DFT results

We ran PBE on the (110) surface of SnSeS [Imma] (film thickness 8.0 Å) and found that its ionisation energy is 5.78 eV.

When the (100) surface of tetragonal ZrO2 (film thickness 5.4 Å) is calculated with HSE06@PBE, the ionisation energy is 5.87 eV.

We ran PBE+D3(BJ) on a nanosheet of WS2 [P6_3/mmc] (layer count 5) and found that its ionisation energy is 5.05 eV. Experiment gives WS2 (R3m) an ionisation energy of 5.74 eV (film, 1 layer).

When a nanosheet of ε-GaSe (layer count 2) is calculated with HSE06@PBE, the ionisation energy is 5.82 eV. In experiments on GaSe (P-6m2), the ionisation energy is 5.4 eV (ultraviolet photoemission in ultrahigh vacuum).

We ran HSE06@PBE on the (100) surface of In2AlAs3 [I-4m2] (film thickness 10.5 Å) and found that its ionisation energy is 5.29 eV.

When the (110) surface of zinc-blende GaP [F-43m] (15.4 Å film) is calculated with r2SCAN, the ionisation energy is 5.58 eV. When it is measured, the ionisation energy is 5.98 eV (single crystal, (110) face, 1x1 surface).

We ran HSE06@PBE on a nanosheet of Ga4TeSe2S [P2/m] (1-layer) (remark: doubtful) and found that its ionisation energy is 6.01 eV.

We ran PBE on the (0001) surface of alpha-quartz SiO2 [P3_121] (film thickness 5.5 Å) and found that its ionisation energy is 8.52 eV. As measured, SiO2 (amorphous) has an ionisation energy of 9.4 eV.

We ran PBEsol+D3(BJ) on the (10-10) surface of PbCa2F6 [P-3m1] (film thickness 13.7 Å) and found that its ionisation energy is 6.38 eV.

When the (11-20) surface of InGaAlP3 [P3m1] (film thickness 8.0 Å) is calculated with PBEsol, the ionisation energy is 5.44 eV.

When the (100) surface of GaAl4P5 [I-4] (film thickness 4.4 Å) is calculated with PBEsol+D3(BJ), the ionisation energy is 5.78 eV.

When the (110) surface of HP3-SiS2 (film thickness 11.4 Å) is calculated with HSE06, the ionisation energy is 7.51 eV.

When the (110) surface of gamma''-FeN (film thickness 5.9 Å) is calculated with LDA (remark: doubtful), the ionisation energy is 5.43 eV.

When the (110) surface of rock-salt BaTe [Fm-3m] (19.7 Å film) is calculated with HSE06, the ionisation energy is 4.41 eV. Measurements on BaTe (cubic, Fm-3m) find an ionisation energy of 4.8 eV (298 K, photoelectric threshold).

We ran r2SCAN on the (010) surface of SiGe [Ama2] (11.1 Å film, hydrogen-capped) and found that its ionisation energy is 4.92 eV.

When the (100) surface of InGa2N3 [Cmc21] (14.9 Å film) is calculated with TPSS, the ionisation energy is 6.00 eV.

We ran PBEsol+D3(BJ) on the (110) surface of zinc-blende GaN [F-43m] (9.6 Å film) and found that its ionisation energy is 5.87 eV. In experiments on GaN (P63mc), the ionisation energy is 7.5 eV (p-type; sum of electron affinity and band gap).

When the (0001) surface of SnO2 [P3_221] (film thickness 6.3 Å) is calculated with PBE, the ionisation energy is 7.61 eV. As measured, SnO2 (P42/mnm) has an ionisation energy of 8.6 eV.

When the (0001) surface of SiSn [P-6m2] (d_slab = 7.0 Å, hydrogen termination) is calculated with r²SCAN+rVV10, the ionisation energy is 4.72 eV.

We ran HSE06 on the (010) surface of marcasite-type OsP2 (film thickness 17.7 Å) and found that its ionisation energy is 5.99 eV.

When a nanosheet of B2PN is calculated with PBE, the ionisation energy is 4.91 eV.

We ran PBE on the (100) surface of Te8Se [C2] (film thickness 3.7 Å) and found that its ionisation energy is 4.96 eV.

When I incorporated on the Br sublattice (I_Br) in a sheet of Ge2PBr (1 of 8 replaced) is calculated with LDA (remark: doubtful), the ionisation energy is 5.65 eV.

We ran PBEsol on the (10-10) surface of CsTlI2 [P-3m1] (film thickness 9.0 Å) and found that its ionisation energy is 5.56 eV.

When the (100) surface of Ga5AsSb4 [I-4] (film thickness 19.0 Å) is calculated with PBEsol, the ionisation energy is 4.75 eV.

When a nanosheet of Sb2SSeTe is calculated with PBEsol (remark: doubtful), the ionisation energy is 5.85 eV.

When the (11-20) surface of CdPbSSe [R3m] (film thickness 4.1 Å) is calculated with PBEsol, the ionisation energy is 5.13 eV.

When a sheet of ZrS2 is calculated with PBEsol, the ionisation energy is 6.37 eV.

We ran PBE0@PBE on the (10-11) surface of Li2SnN2 [P-3m1] (film thickness 7.6 Å) and found that its ionisation energy is 4.88 eV.

When a nanosheet of HfPt3S3Se5 [Pm] (layer count 2) is calculated with HSE06 (remark: doubtful), the ionisation energy is 5.86 eV.

We ran LDA on the (11-20) surface of In2Al3As4Sb [R3m] (6.3 Å film) and found that its ionisation energy is 5.24 eV.

When the (11-20) surface of Cd2AsCl [R3m] (film thickness 8.8 Å) is calculated with PBE+D3(BJ), the ionisation energy is 5.10 eV.